Calculated properties

Crystal  Symmetry  System  Method  Remark  Theoretical band gap [eV]  measured
Pb2CdSnTe4  #99  under biaxial strain of -2.4% in the (110) plane, other dimensions fixed  r2SCAN+SOC  -  0.00  -
ZrAu4  #87  -  PBEsol+SOC  -  0.00  -
H4PbNCl3  #146  under an applied pressure of 4 GPa  DFT (PBEsol)  -  2.27  -
NaAgS  #216  -  DFT (PBEsol)  -  0.25  -
In2TeSe  Ima2  -  M05-2X  doubtful  2.58  -
PbRuTeO6  #149  -1% isotropic strain within the (0001) plane  PBEsol+DMFT  -  0.34  -
SrAl2Te4  #97  in the unit cell of CaAl2Te4  AM05  -  1.43  -
ordered Mg0.5Zn0.5Hf0.5Ti0.5N2  #10  under biaxial strain of +2.4% in the (001) plane, other dimensions fixed  DFT (PBEsol)  -  0.76  -
strontium orthotitanate  #55  in the unit cell of Sr2HfO4  r2SCAN0+SOC  -  5.21  Sr2TiO4 (I4/mmm): optical gap = 3.46 eV (from a Tauc plot for an indirect gap, at an unstated temperature, by diffuse reflectance, on a powder)
HfPdAgGa  #216  in the unit cell of HfPdCuGa  DFT (r2SCAN)  -  0.00  -
ZnTiIrGa  #216  in the unit cell of MgTiIrGa  vdW-DF3-opt1  -  0.20  -
Fr2NbSeI5  I4mm  -  r2SCAN+D3(BJ)-ATM  -  0.76  -
ZrSn2S4Se2  #8  +0.75% isotropic strain within the (010) plane  r2SCAN50  -  3.31  -
ZrPt2S5Se  #156  -  HISS  -  0.64  -
Ga3As2Sb  P31m  -  hybrid DFT (HSE06)  -  0.48  -
ZnCu3O4  #25  -  hybrid DFT (HSE06)  doubtful  1.35  -
calcite calcium carbonate  #167  under an applied pressure of 16 GPa  DFT (PBEsol)  -  5.11  -
Rb2PdO2  #71  -  hybrid DFT (HSE06)  -  3.00  -
CuHg2GaSe4  #82  -  HISS  -  0.94  -
magnesium germanide  #189  -  revTPSS  -  0.00  Mg2Ge (Fm-3m): band gap = 0.54 eV (polycrystal)
YHOSe  #11  -4.5% isotropic strain within the (001) plane  DFT (PBEsol)  -  1.69  -
La2AgIn3  #8  -  SG4  -  0.00  -
Ti2MnRu  #225  -  PBEsol+DMFT  -  0.00  -
Zr2V3Al  #166  -  BEEF-vdW  -  0.00  -